First-principles data

Cd₃Zn₃S₅Se (P3m1, #156); MACE-MPA-0 (machine-learned potential); frequency of the lowest Γ-point optical mode (negative values denote imaginary frequencies) 25.98 cm^-1
Sn₃Cd₃SeS₂Te₃ (Cm, #8); rVV10; density ρ 6.056 g/cm³; mean nearest-neighbour distance 2.921 angstrom; a-axis length 7.445 angstrom; lattice constant b 12.85 angstrom; lattice constant c 7.427 angstrom; β (conventional cell) 109.8 degrees
Ag2CdIn (Pmm2); PBE; density ρ 9.105 g/cm³; mean nearest-neighbour distance 2.988 angstrom; a-axis length 3.192 angstrom; lattice constant b 4.821 angstrom; lattice constant c 5.250 angstrom; avg. NN distance at the In site (12 neighbors) 3.069 angstrom
c-boron phosphide, -4.5% uniaxial strain along [111]; GW (G0W0@PBE); calculated smallest valence-to-conduction band gap at the same k-point 3.766 eV [experimental value: BP (F-43m): smallest direct gap 4.25 eV (film, photo- and electroreflectance)]
Gd2Zr2Co4Ge7 (I4/mmm); PBE+U; maximum atom-resolved spin moment 6.920 μ_B
Mn₆SnBi (P6̄m2, #187), -1% biaxial strain in the (11-20) plane; PBE; strain perpendicular to the (112̄0) plane 0.825 %
rutile vanadium dioxide (P4₂/mnm, #136); CHGNet 0.3.0 (machine-learned potential) (remark: doubtful: it relaxed to a cell whose proportions differ from the given one's by over 8%); mean atomic volume 10 Å³/atom [experimental value: volume 9.77 Å³/atom (diffraction)]
Ta5NbRu6 (C2/m), at 4 GPa; PBEsol; D(E) averaged from about 0.4 eV below to about 0.4 eV above EF 0.848 states/eV per atom
MnFe2 (C2/m), +2.4% uniaxial strain along [001], other dimensions held; PBEsol; D(E) averaged from about 0.4 eV below to about 0.4 eV above EF 1.131 states/eV per atom; maximum atom-resolved spin moment 1.536 μ_B; E(ε) − E(0) 7.497 meV per atom; uniaxial stress (+ tensile, − compressive) 9.504 GPa
ScBN2 (Aem2), on the lattice of AlBN2; r2SCAN+rVV10; calculated smallest valence-to-conduction band gap at the same k-point 1.393 eV
rock-salt scandium nitride (Fm3̄m, #225), -2.4% uniaxial strain along [110]; SevenNet-l3i5 (machine-learned potential); mean atomic volume 11 Å³/atom [experimental value: unstrained ScN (Fm-3m): volume 11.39 Å³/atom (diffraction)]
Ag (Im-3m); optB88-vdW; D(E) averaged from about 0.2 eV below to about 0.2 eV above EF 0.280 states/eV per atom; Fermi velocity averaged over the Fermi surface 14.19 10⁵ m/s; total energy with respect to the R3̄m structure 24.96 meV per atom
SnTiReTe6 (Cm); PBE; density ρ 6.693 g/cm³; mean nearest-neighbour distance 2.773 angstrom; lattice constant b 3.671 angstrom; β (conventional cell) 113.2 degrees; avg. NN distance at the Re site (6 neighbors) 2.742 angstrom
PbMgSe₂ (P6̄m2, #187); PBE+D3(BJ); mean atomic volume 33 Å³/atom
SnGeS2 (P4/mmm); LAK (remark: doubtful: it includes the strain energy of another functional's geometry); ΔEf -0.1 eV per atom
SmY₂O₄Cl (P4/mmm, #123); PBEsol; magnetic moment per atom 0.6 Bohr magnetons per atom
Cd₃Hg₃S₄Se₂ (P3m1, #156); Stillinger-Weber (force field); bulk modulus K 60 GPa
Y₂InBN₄ (Cm, #8); PBE; mean atomic volume 18 Å³/atom
SbGaN₂ (P3m1, #156); SCAN (remark: doubtful: it includes the strain energy of another functional's geometry); ΔEf 0.3 eV per atom
CoAg (Fdd2, #43); SCAN; D(E) averaged from about 0.4 eV below to about 0.4 eV above EF 0.450 states/eV per atom; spin polarisation of the electronic states near the Fermi level -35.96 %; maximum atom-resolved spin moment 1.974 μ_B
SiGe (P21/m), +2.4% biaxial strain in the (001) plane, other dimensions held; PBE (remark: doubtful: the gap is so narrow that the bands may be inverted); conduction-band effective mass 0.14 m_e
aluminum phosphide (R3̄m, #166); PBE0@PBE; calculated band-gap energy 1.9 eV [experimental value: AlP (F-43m): band gap 2.5 eV (4 K, excitonic edge of the indirect gap)]
Ti₃Te₄ (C2/m, #12); PBE; shortest Ti–neighbor distance in the first coordination shell 2.718 angstrom; longest Ti–X distance (X = first-shell neighbor) 3.428 angstrom
HgMn₃S₂Te₂ (P3m1, #156); PET-OMat-S (machine-learned potential); C44 10.28 GPa
GaB2N2P (P3m1); LDA; frequency of the lowest Γ-point optical mode (negative values denote imaginary frequencies) 148.2 cm^-1
Au₂PdSn (C2/m, #12), at 0.5 GPa; PBEsol; a-axis length 5.097 angstrom; lattice constant b 5.089 angstrom; lattice constant c 5.519 angstrom; density ρ 14.36 g/cm³; mean nearest-neighbour distance 2.722 angstrom; avg. NN distance at the Pd site (8 neighbors) 2.848 angstrom
InBN₂ (R3m, #160); PBEsol (remark: doubtful); average electronic part of the relative permittivity 8.041
Fe₂CoMn (P4/mmm, #123); PBEsol; ΔEf 0.0 eV per atom
CdP (Pbca, #61), on the lattice of CdAs; AM05; calculated band-gap energy 0.3 eV
Cd₃Mg₄S₄Se₃ (R3m, #160); SevenNet-l3i5+D3(BJ) (machine-learned potential); ΔEf -1.0 eV per atom
In₆P₂NAs₃ (P31m, #157); MACE-MPA-0 (machine-learned potential); bulk modulus K 62 GPa
CoGe₃Ni₂Si₃ (I4̄m2, #119); PET-OMat-S (machine-learned potential); frequency of the lowest Γ-point optical mode (negative values denote imaginary frequencies) 85.45 cm^-1